Computed values

BiBaS₃ (Pm3̄m) was studied in PBEsol, where its formation energy equals -0.8 eV/atom. FePdCuF₆ (P4₂nm) was studied in PBE+U, where its largest spin moment on one atom equals 4.350 μB. Within r2SCAN+rVV10, TaAu₃Te₄ (P4̄2m) (+2% biaxial strain in the (001) plane) is found to have a density of states within about 0.2 eV of the Fermi level of 0.087 states/eV per atom. IrBaK₂O₄ (I4̄m2) (+2% biaxial strain in the (001) plane) was studied in PBEsol, where its volume equals 18 Å³/atom. Within LDA, Li5HF4 (R-3m) (+4.5% biaxial strain in the (0001) plane, other dimensions held) is found to have a hole mass (harmonic mean over directions) of 1.534 m_e, an energy relative to the unstrained cell of 16.30 meV/atom and a mean in-plane stress, positive in tension of 6.898 GPa. ZnIn2SnO6 (R3) was studied in HSE06, where its formation energy equals -1.6 eV/atom. Sc₄SbS₃ (Pmm2) was studied in HISS, where its volume equals 20 Å³/atom. Within r2SCAN, ordered Cd₀.₆Hg₀.₄S₀.₂Te₀.₈ (R3m) is found to have a lowest optical phonon at the zone centre (negative if imaginary) of 16.01 cm⁻¹. Within HSE06+D3, CF₅NS₂ (P1̄) (+2% biaxial strain in the (100) plane) (remark: doubtful) is found to have a hole mass (harmonic mean over directions) of 6.979 m_e. potassium uranate (Cmmm) was studied in PBEsol, where its hole mass (harmonic mean over directions) equals 4.243 m_e, its shear modulus (Hill average) equals 23.37 GPa, its Young's modulus (Hill average) equals 58.45 GPa, its Poisson's ratio (Hill average) equals 0.251 and its longitudinal speed of sound in a polycrystal equals 4.041 km/s. Within LDA, Ir2B3 (P63/mmc) is found to have a formation energy of -0.1 eV/atom. AlPtFe₂C (P4/mmm) was studied in r2SCAN (remark: doubtful), where its formation energy equals 0.0 eV/atom. Within MACE-MPA-0 (machine-learned potential), Al₅Ti₂ (R3̄m) (remark: without LO-TO splitting) is found to have a highest zone-center phonon of 294 cm-1. Within PBEsol, WO2 (I41/a) is found to have a computed band gap of 0.0 eV. Within HISS, Hf4CrC2N3 (I4mm) (remark: not the ground state) is found to have a computed band gap of 0.0 eV. tantalum diselenide (R3m) (at 6 GPa) was studied in vdW-DF-C09, where its volume equals 20 Å³/atom. When TaSe2 (P63/mmc) at ambient pressure is measured, the volume is 21.58 Å³/atom (diffraction). Within PBEsol+DMFT, Sc4AgNi2Zn (R-3m) is found to have a largest lasting moment of a d shell in the paramagnet of 0.080 μB, a largest instantaneous moment of a d shell of 1.018 μB and a mass enhancement of the quasiparticles of 1.113. KMg4Bi3 (R-3m) was studied in MACE-MPA-0 (machine-learned potential), where its bulk modulus equals 20 GPa. GaCr (Fd3̄m) was studied in r2SCAN+rVV10, where its largest spin moment on one atom equals 3.256 μB. NbK₂Cl₂Br₄ (C2/m) (at 1.5 GPa) was studied in r2SCAN, where its computed band gap equals 0.0 eV. AuLa (P6₃/mmc) was studied in HSE06, where its computed band gap equals 0.0 eV. Within r2SCAN+D3(BJ), BiScH₂ClI₃ (P3m1) is found to have a formation energy of -0.9 eV/atom. IrRhSrGe₂ (I4̄m2) (+1.5% biaxial strain in the (110) plane) was studied in LAK, where its volume equals 20 Å³/atom. Cu2AgIn4 (R-3m) was studied in MACE-MPA-0 (machine-learned potential), where its shear modulus (Hill average) equals 16.17 GPa, its Young's modulus (Hill average) equals 44.00 GPa, its elastic constant C11 equals 68.69 GPa, its elastic constant C12 equals 44.38 GPa, its elastic constant C13 equals 40.53 GPa and its elastic constant C33 equals 85.70 GPa.